First-principles data

When Mo2SSe2Te (space group Pm) (+2% biaxial strain in the (001) plane) is calculated with HSE06+D3, the computed lowest direct band-gap energy E_dir is 1.746 eV, the E_strained − E_unstrained is 10.92 meV atom⁻¹ and the direction-averaged in-plane stress σ_ip (positive for tension) is 4.225 GPa.
We ran HSE on SrCu2Al (space group R-3m, no. 166) and found that its K_0 is 52 GPa.
When SrMgTaPt2 (space group I-4m2, no. 119) is calculated with r²SCAN, the ρλ product along [001] is 15.87 10⁻¹⁶ Ω m².
When ScGaSb2Te6 (space group R3m, no. 160) is calculated with rVV10, the lowest zone-center optical phonon frequency (negative if imaginary) is -33.69 1/cm.
When MoVC (space group I-42d, no. 122) is calculated with HSE, the atomic volume is 12 Å³/atom.
As measured, AgCNS (C2/c) has a volume of 17.71 Å³/atom (diffraction). We ran HSE on AgCNS (space group Cm, no. 8) and found that its atomic volume is 24 Å³/atom.
Experiment gives InPO4 (Cmcm) a band gap of 3.8 eV. We ran HSE12s on InPO4 (space group C222_1, no. 20) and found that its computed VBM–CBM gap is 5.4 eV.
When AlB3N3As (space group R3m, no. 160) is calculated with MS-PBEl, the formation energy from the elements is -0.4 eV/atom.